crystal & space group & system & functional & remark & result & measured \\
\hline
Y3Rh2Au3 & P-62m & - & DFT (r2SCAN) & - & volume 20.7 Å³ per atom & - \\
RhSSb & P2$_{1}$3, #198 & - & hybrid DFT (HSE06) & - & calculated least direct gap 1.83 eV & - \\
Cd$_{4}$Se$_{6}$Si & Cc, #9 & - & r2SCAN+rVV10 & - & volume 26.0 Å³ per atom & volume = 25.83 Å³/atom (diffraction) \\
ScGe$_{2}$ (scandium digermanide) & Cmcm, #63 & - & DFT (r2SCAN) & - & density 5.72 g/cm³; energy above competing phases 20 meV/atom; cohesive energy 4.50 eV/atom; states at Fermi level 0.37 per eV per atom & - \\
PdSb$_{4}$Tb$_{2}$ & P$\bar{4}$m2, #115 & - & DFT (r2SCAN) & - & formation energy -0.89 eV per atom & - \\
Mg2Sn2As3P & C2 & - & DFT (r2SCAN) & - & density 4.17 g/cm³; energy above competing phases 2 meV/atom; cohesive energy 3.16 eV/atom & - \\
Zr5GeSb3 & P63/mcm & - & r2SCAN, for the best-conducting or the mean polarisation & above a zero of ε1 at 0.46 eV that is too damped to count & energy of the lowest plasmon for the best-conducting or the mean polarisation 17.64 eV & - \\
Cd$_{2}$GeP$_{4}$Si & I$\bar{4}$, #82 & temperature: 600, bands: hse06, carriers: holes, doping: 19 & strained cells' levels (r2SCAN, without spin-orbit coupling) & - & holes' deformation potential 1.0 eV & - \\
B$_{2}$Co$_{2}$Y & I4/mmm, #139 & - & DFT (r2SCAN) & - & bulk modulus 155 GPa & - \\
imiterite (Ag$_{2}$HgS$_{2}$) & P2$_{1}$/c, #14 & - & hybrid DFT (HSE06) & - & calculated band gap 1.44 eV & - \\
ScTi$_{2}$W & P4/mmm, #123 & spin-unpolarized & DFT (r2SCAN) & - & density 7.29 g/cm³; cohesive energy 5.23 eV/atom; states at Fermi level 1.412 per eV per atom & - \\
CaSc$_{2}$Te$_{4}$ & C2/m, #12 & - & DFT (r2SCAN) & - & volume 32.0 Å³ per atom & - \\
BaOTeZn & P6$_{3}$mc, #186 & - & DFT (r2SCAN) & - & net magnetic moment 0.00 μB per atom & - \\
AgCuAl2Se4 & I-42m & (001) surface & DFT (r2SCAN) & - & surface energy 0.34 J/m² & - \\
Nd$_5$AsS$_5$ & C2/m, #12 & - & DFT (r2SCAN) & - & volume 26.7 Å³ per atom & - \\
O$_{4}$Y$_{2}$ & P$\bar{3}$m1, #164 & temperature: 600, bands: hse06, doping: 21 & Boltzmann transport at a constant relaxation time (r2SCAN's bands fitted to HSE06's, with spin-orbit coupling) & - & Seebeck coefficient with 10²¹ electrons per cm³ at 600 K from the bands alone -79 μV/K; conductivity mass with 10²¹ electrons per cm³ at 600 K 0.87 mₑ; complexity factor with 10²¹ electrons per cm³ at 600 K 2.0; peak power factor with electrons at 600 K for 10 fs 20.4 μW/(cm K²); peak power factor with electrons at 600 K for 10 fs along the best axis 21.0 μW/(cm K²); ratio of the best axis's peak power factor with electrons at 600 K to the worst axis's at that doping 1.1 & - \\
cadmium tin phosphide chalcopyrite & - & (211) slab & DFT (r2SCAN) & - & surface energy 0.73 J/m² & - \\
MnGa$_{2}$Se$_{4}$ (manganese gallium selenide) & I$\bar{4}$2m, #121 & - & DFT (r2SCAN) & - & volume 24.9 Å³ per atom & MnGa2Se4 (I-4): volume = 24.76 Å³/atom (diffraction) \\
HfTe$_{2}$ (hafnium ditelluride) & P$\bar{3}$m1, #164 & - & optB86b-vdW & - & density 8.05 g/cm³; energy above competing phases -92 meV/atom; states at Fermi level 0.29 per eV per atom & - \\
AlCo$_{3}$Ge$_{3}$Ni & R3, #146 & - & DFT (r2SCAN) & - & rise of the highest Raman-active line for 1% of linear compression 17.5 cm⁻¹ & - \\
CaCdZn2Se4 & I-42m & - & r2SCAN+rVV10 & - & net magnetic moment 0.00 μB per atom & - \\
GdInO$_{3}$ (gadolinium indate) & P6$_{3}$cm, #185 & - & DFT (r2SCAN) & without scattering by spins & lattice thermal conductivity along a at 300 K by the Boltzmann equation in r2SCAN 11.65 W/(m K); lattice thermal conductivity along b at 300 K by the Boltzmann equation in r2SCAN 11.65 W/(m K); lattice thermal conductivity along c at 300 K by the Boltzmann equation in r2SCAN 13.25 W/(m K); mean lattice thermal conductivity with one isotope of each element at 300 K by the Boltzmann equation in r2SCAN 12.38 W/(m K); lattice thermal conductivity in its best direction at 300 K by the Boltzmann equation in r2SCAN 13.25 W/(m K) & - \\
CaGeN & P-3m1 & - & DFT (r2SCAN) & - & shear modulus 42 GPa; Young's modulus 106 GPa & - \\
Co$_{3}$Ga$_{8}$Y$_{3}$ & Immm, #71 & - & DFT (r2SCAN) & - & ratio of the second-greatest to the greatest of the three principal plasma energies 0.65; share of sunlight that a flat surface absorbs 45 %; transmittance of daylight through a film 200 nm thick 0.00 %; plasmonic quality −ε1/ε2 at 555 nm 0.00; reflectance at 555 nm 53 %; contrast of the reflectance between polarisations at 555 nm 5 points & - \\